r²SCAN predicts that Sn2PbSi5 (space group Cmm2) has a formation energy per atom of 0.23 eV/atom.

WC predicts that Ca₂MnO₃ (space group Immm) (+3.6% [010] uniaxial strain, lateral dimensions fixed) has a computed Eg of 1.70 eV.

In the lab, MgTiO3 (R-3) shows a volume of 10.26 Å³/atom (diffraction). rigid-ion Morse (force field) gives MgTiO₃ (space group Cmcm) a mean atomic volume of 10.1 Å³ per atom.

r²SCAN predicts that KRbMnF5 (space group Pmmm) has a formation energy per atom of -3.02 eV/atom.

GFN1-xTB (tight binding) predicts that Nb₂MoWSe₈ (space group Pm) ((001) biaxial strain, ε = +2%) (remark: doubtful: it relaxed to a cell whose proportions differ from the given one's by over 8%) has a mean atomic volume of 18.9 Å³ per atom.

LDA gives CdSnBi₂ (space group P4/mmm) an electronic DOS in a window of about ±0.2 eV centered on the Fermi energy of 0.554 states/eV per atom and an average vF of 8.261 10⁵ m/s.

HSE06 predicts that Be2GeSiAs4 (space group P1) has a total-energy difference E − E(ordered I4̄) of 35.44 meV per atom.

HSE06 gives Pb (space group I4/mmm) an electronic DOS in a window of about ±0.2 eV centered on the Fermi energy of 0.477 states/eV per atom and an average vF of 15.80 10⁵ m/s.

PBEsol gives ScZrBi (space group P4/nmm) an a-axis length of 4.225 angstrom, a lattice parameter c of 7.935 angstrom, a theoretical density of 8.094 g cm⁻³ and a mean nearest-neighbour (NN) spacing of 2.980 angstrom.

MACE-MPA-0 (machine-learned potential) gives AuMnS₂ (space group C2/c) a lowest zone-center optical phonon frequency (negative if imaginary) of 47.54 1/cm.

PBEsol+DMFT gives RuTi₂O₆ (space group P312) (constrained to the TaTi₂O₆ lattice) a computed Eg of 0.00 eV.

MACE-MPA-0 (machine-learned potential) gives Ir3Co5 (space group Pmm2) a formation energy per atom of 0.03 eV/atom.

TPSSh gives BTe₃O₃F₁₅ (space group P6₃/m) ((0001) biaxial strain, ε = -1.5%) a computed direct gap Eg,dir of 5.817 eV.

PBEsol predicts that Y₂IrPd₃ (space group R3̄m) (under 4 GPa) has a mean atomic volume of 17.5 Å³ per atom.

rVV10 gives monoclinic benzene (C₆H₆) (biaxially strained by +3% in the (001) plane, cell otherwise fixed) a conduction-band effective mass of 1.50 m₀.

PBEsol gives Ge₄STe₃ (space group R3m) a formation energy per atom of -0.13 eV/atom.